Computed values

Task: estimate the WC result for the tetragonal BaNi$_2$As$_2$ (100) surface (I4/mmm, no. 139) (8.2 Å thick).
Answer: vacuum work function 3.69 eV

Task: estimate the DFT-PBEsol result for Sc$_3$BSn (Pm$\bar{3}$m, no. 221).
Answer: volume per atom 19.5 Å³/atom
When it is measured, the volume is 19.10 Å³/atom (diffraction).

Q: What does DFT-r2SCAN give for the (110) surface of FePtNi2 (Pmmm) (8.5 Å film)?
A: The D(E) averaged from about 0.2 eV below to about 0.2 eV above E$_F$ is 0.885 states/eV per atom, the spin polarization near E$_F$ is -60.95 % and the maximum spin magnetic moment on a single atom is 3.297 μ_B.

Q: What does DFT-r2SCAN give for ilmenite-type MnNiO$_3$ (remark: not the ground state)?
A: The maximum spin magnetic moment on a single atom is 3.022 μ_B.
As measured, MnNiO3 (R-3) has an ordered moment of 2.2 μB (for Mn, neutron diffraction).

Q: What does DFT-PBE give for a (001) slab of WC (tungsten carbide) (Cmcm, no. 63) (4.5 Å thick)?
A: The D(E) averaged from about 0.2 eV below to about 0.2 eV above E$_F$ is 0.705 states/eV per atom.

Q: What does revPBE+D3(BJ) give for neutral antisite As on the Ga sublattice (AsGa) (next to 2 As and 2 P) in ordered Ga$_{0.4}$Al$_{0.6}$P$_{0.6}$As$_{0.4}$ (Cm, no. 8) (supercell of 30 atoms)?
A: The calculated max. energy gap near E$_F$ is 0.713 eV and the calculated occupied-unoccupied gap is 0.475 eV.

Task: estimate the DFT (LDA) result for CsTlSnF6 (P3m1) (remark: doubtful).
Answer: reciprocal of the direction-averaged inverse hole effective mass 2.992 m_e

Q: What does DFT-PBE give for neutral O at an interstitial site (O$_{\mathrm{i}}$) in delta-Pd$_2$Al$_3$ (P$\bar{3}$m1, no. 164) (Pd-rich case, periodic cell with 30 atoms) (remark: doubtful: it includes the strain energy of another functional's geometry)?
A: The E$_{form}$ is -1.48 eV.

Task: estimate the DFT-PBE result for a Ga-for-Ge substitution (GaGe) in ordered Si$_{0.875}$Ge$_{0.125}$ (Cm, no. 8) (1 of 4 replaced) (remark: doubtful: it includes the strain energy of another functional's geometry).
Answer: substitution energy E$_{sub}$ 0.43 eV

Task: estimate the DFT-PBEsol result for a (10$\bar{1}$0) slab of Ta$_2$TiC$_3$ (tantalum titanium carbide) (P$\bar{3}$m1, no. 164) (5.4 Å thick).
Answer: D(E) averaged from about 0.2 eV below to about 0.2 eV above E$_F$ 0.626 states/eV per atom

Task: estimate the CHGNet 0.3.0 (machine-learned potential) result for the (001) surface of Ga (Cmce) (9.3 Å film).
Answer: surface energy 0.27 J/m2
Experimentally, Ga (Cmce) has a mean surface energy of 0.767 J/m² (283 to 293 K).

Task: estimate the optB88-vdW result for a two-dimensional structure of 1T-Nb$_2$CS$_2$ (2L).
Answer: vacuum work function 5.81 eV

Q: What does DFT-r2SCAN give for ordered Na$_2$Se$_{2.5}$S$_{0.5}$ (Cm, no. 8) (remark: doubtful)?
A: The CBM effective mass is 0.43 m_e.

Task: estimate the GFN1-xTB (tight binding) result for PtSSe (P3m1).
Answer: D(E) averaged from about 0.4 eV below to about 0.4 eV above E$_F$ 0.285 states/eV per atom

Q: What does DFT-PBE give for a N-for-O substitution (NO) in ordered Hf$_{0.5}$Zr$_{0.5}$O$_2$ (I4$_1$/a, no. 88) (dopant: N, 12.5%)?
A: The net μ$_{spin}$ per cell is 1 μ_B and the maximum spin magnetic moment on a single atom is 0.518 μ_B.

Q: What does DFT-PBEsol give for the eta2-AlCu (100) surface (C2/m, no. 12) (10.8 Å thick)?
A: The D(E) averaged from about 0.2 eV below to about 0.2 eV above E$_F$ is 0.317 states/eV per atom.

Q: What does DFT-PBEsol give for the (11-20) surface of AlGaP2 (P3m1) (3.9 Å film)?
A: The VBM depth below vacuum is 5.78 eV.

Q: What does DFT-PBEsol give for Ru2TaNbO8 (Immm)?
A: The volume per atom is 11.1 Å³/atom.

Q: What does DFT-PBEsol give for intermetallic RhAg$_3$ (Cmmm, no. 65)?
A: The D(E) averaged from about 0.4 eV below to about 0.4 eV above E$_F$ is 0.671 states/eV per atom.

Q: What does DFT-PBE give for the (11-20) surface of AgAuCd2Sb2 (R3m) (4.7 Å film)?
A: The surface energy is 0.27 J/m2.

Q: What does r2SCAN+rVV10 give for a neutral vacant Hf site (VHf) in HfCl$_4$ (hafnium chloride) (P$\bar{1}$, no. 2) (Cl-rich case, periodic cell with 30 atoms) (remark: doubtful: it includes the strain energy of another functional's geometry)?
A: The E$_{form}$ is 0.84 eV.

Q: What does DFT-PBE give for a neutral Ga self-interstitial (Ga$_{\mathrm{i}}$) in ordered In$_{0.25}$Ga$_{0.5}$Al$_{0.25}$As (R3m, no. 160) (32-atom host supercell, chemical potentials taken from the elemental phases) (remark: doubtful)?
A: The E$_{form}$ is 2.20 eV.

Task: estimate the DFT (LDA) result for theta-TaN (P$\bar{6}$m2, no. 187).
Answer: D(E) averaged from about 0.4 eV below to about 0.4 eV above E$_F$ 0.074 states/eV per atom

Q: What does DFT-PBE give for intermetallic Co$_2$NiCu$_3$ (P$\bar{3}$m1, no. 164)?
A: The D(E) averaged from about 0.4 eV below to about 0.4 eV above E$_F$ is 0.870 states/eV per atom, the spin polarization near E$_F$ is -61.09 % and the maximum spin magnetic moment on a single atom is 1.652 μ_B.

Q: What does DFT-PBE give for the intermetallic Fe$_2$CuNi (110) surface (P4/mmm, no. 123) (7.1 Å thick)?
A: The mean nearest-neighbor separation is 2.465 angstrom, the separation of the film's two opposite outermost atomic planes is 5.354 angstrom and the minimum atomic pair distance r$_{min}$ is 2.445 angstrom.

Task: estimate the DFT-PBEsol result for ordered Al$_{0.5}$Ga$_{0.5}$P$_{0.75}$As$_{0.25}$ (Cm, no. 8).
Answer: volumetric mass density 3.593 g cm⁻³, mean nearest-neighbor separation 2.370 angstrom, a 12.91 angstrom, unit-cell parameter b 3.894 angstrom, c 6.744 angstrom and β angle of the conventional unit cell 100.0 °

Q: What does DFT-PBEsol give for K3TaNb2O9 (Amm2)?
A: The heat of formation is -2.68 eV/atom.

Q: What does DFT-PBE give for the face-centered cubic Cu (110) surface (19.3 Å thick)?
A: The D(E) averaged from about 0.2 eV below to about 0.2 eV above E$_F$ is 0.325 states/eV per atom.

Task: estimate the DFT-PBE result for CsAuSe (cesium gold selenide) (Cmcm, no. 63).
Answer: a 7.352 angstrom, unit-cell parameter b 8.794 angstrom and c 7.349 angstrom
Experimentally, it has a = 7.165, b = 8.625, c = 6.862 Å (diffraction, on the paper's own axes).

Task: estimate the MACE-MPA-0 (machine-learned potential) result for neutral antisite S on the Te sublattice (STe) (site 2 of 2) in Mg$_6$S$_3$SeTe$_2$ (Pmm2, no. 25) (24-atom host supercell, chemical potentials taken from the elemental phases).
Answer: E$_{form}$ -0.94 eV

Q: What does HSEsol give for NaYbS$_2$ (sodium ytterbium sulfide) (R$\bar{3}$m, no. 166) (remark: 4f levels left out)?
A: The calculated smallest direct gap is 4.246 eV.

Task: estimate the DFT-r2SCAN result for a neutral Si vacancy (site 1 of 11) in GeSi11 (Cm) (36-atom cell) (remark: doubtful).
Answer: net μ$_{spin}$ per cell 0.499 μ_B and maximum spin magnetic moment on a single atom 0.156 μ_B